{"formula": "AgInTe2 (silver indium telluride)", "sg": "Pna21, #33", "case": "Cd_In, 1/8 substitution", "xc": "HSE06", "calculated largest eigenvalue gap in the neighborhood of the Fermi level [eV]": 1.002, "calculated energy separation between the highest filled and lowest empty states [eV]": 0.000, "experimental value": "undoped AgInTe2 (I-42d): band gap = 0.96 eV"}